First-principles data

We ran DFT-HSE06 on In2AgAsS2 (I-4m2) and found that its theoretical bandgap energy is 0.80 eV.
We ran r2SCANh on tellurium dioxide (TeO2) (Fdd2) (remark: doubtful: the step to a band edge, which was taken from another method's bands, may not hold here) and found that its theoretical bandgap energy is 4.34 eV. Measurements on TeO2 (α, P41212) find an optical gap of 3.75 eV.
When Al3MoSc2 (R-3m) is calculated with DFT-r2SCAN, the theoretical bandgap energy is 0.00 eV.
We ran MGGAC on zinc-blende aluminum phosphide (F-43m) (-2.4% biaxial strain in the (111) plane) and found that its theoretical bandgap energy is 2.15 eV. As measured, unstrained AlP (zincblende, F-43m) has a band gap of 2.45 eV (298 K, indirect).
When InCuBeSe3 (Cm) (on the lattice of BeCuGaSe3) is calculated with DFT-HSE06, the theoretical bandgap energy is 1.70 eV.
We ran DFT-r2SCAN on ZnCd5Se6 (P3m1) and found that its theoretical bandgap energy is 1.06 eV.
We ran HISS on SrFe2C2 (I4/mmm) and found that its theoretical bandgap energy is 0.00 eV.
When CuAgCoTi (P4mm) (at 2 GPa) is calculated with HSEsol, the theoretical bandgap energy is 0.00 eV.
We ran DFT-HSE06 on BiAuSr (F-43m) and found that its theoretical bandgap energy is 0.00 eV.
When AgPSnS4 (Imma) is calculated with DFT-HSE06, the theoretical bandgap energy is 0.64 eV.
We ran DFT-PBEsol on Ag2HgSiSTe3 (Cm) and found that its theoretical bandgap energy is 0.32 eV.
We ran DFT-HSE06 on ZrMn2As2 (I4/mmm) and found that its theoretical bandgap energy is 0.00 eV.
When Ca3MgSe4 (Imm2) is calculated with DFT-PBEsol, the theoretical bandgap energy is 1.99 eV.
We ran PBE0 on Al2GaP3 (I-4m2) (at 2 GPa) and found that its theoretical bandgap energy is 2.87 eV.
When AgSrP (P63/mmc) (on the lattice of BaAgP) is calculated with TM, the theoretical bandgap energy is 0.00 eV.
When TiHfZn2N4 (P2/m) is calculated with LDA (VWN), the theoretical bandgap energy is 0.72 eV.
We ran DFT-HSE06 on Bi2ZrCa (R-3m) and found that its theoretical bandgap energy is 0.00 eV.
We ran evGW@r2SCAN on Zn2CdMgTeS3 (Cm) and found that its theoretical bandgap energy is 2.68 eV.
We ran DFT-PBEsol on Zn2NaKAs2 (P-3m1) (on the lattice of KNaZn2P2) and found that its theoretical bandgap energy is 0.69 eV.
We ran M05-2X on Pb2AlNbO6 (Pmm2) and found that its theoretical bandgap energy is 5.77 eV.
When ScTlF6 (R-3) (+3.6% uniaxial strain along [0001], other dimensions held) is calculated with M06-SX, the theoretical bandgap energy is 6.75 eV.
When Ag2AcBS4 (I222) (-3.6% uniaxial strain along [100]) is calculated with DFT-r2SCAN, the theoretical bandgap energy is 0.99 eV.
We ran DD-RSH-CAM on Zn3Se2O (Cmc21) and found that its theoretical bandgap energy is 2.63 eV.
When ZnLiRbSe2 (I-4m2) is calculated with PBEsol+D3(BJ), the theoretical bandgap energy is 1.74 eV.
We ran DFT-HSE06 on Pt6Ge2Si (P-62m) and found that its theoretical bandgap energy is 0.00 eV.
When ZnHg2MgTe4 (P3m1) (on the lattice of CdHg2ZnTe4) is calculated with DFT-HSE06, the theoretical bandgap energy is 0.82 eV.
When GaAl3N2As2 (P3m1) is calculated with HISS, the theoretical bandgap energy is 0.00 eV.
We ran RS-DDH on Al3GaN4 (R3m) (-1% biaxial strain in the (0001) plane) and found that its theoretical bandgap energy is 4.68 eV. In the lab, Al3GaN4 (alloy, P63mc) shows a band gap of 5.2 eV (film, doped, 295 K, photoluminescence).
We ran DFT-HSE06 on Pb4S3O (Pm) and found that its theoretical bandgap energy is 0.62 eV.
When W2GaCuO6 (R3) is calculated with r2SCAN+SOC, the theoretical bandgap energy is 0.00 eV.
We ran DFT-HSE06 on Si2CSn (Fmm2) (+3.6% biaxial strain in the (001) plane) and found that its theoretical bandgap energy is 0.18 eV.
When ScSr2SbO6 (I4/m) (+1.6% biaxial strain in the (110) plane) is calculated with DD-r2SCANH, the theoretical bandgap energy is 6.62 eV.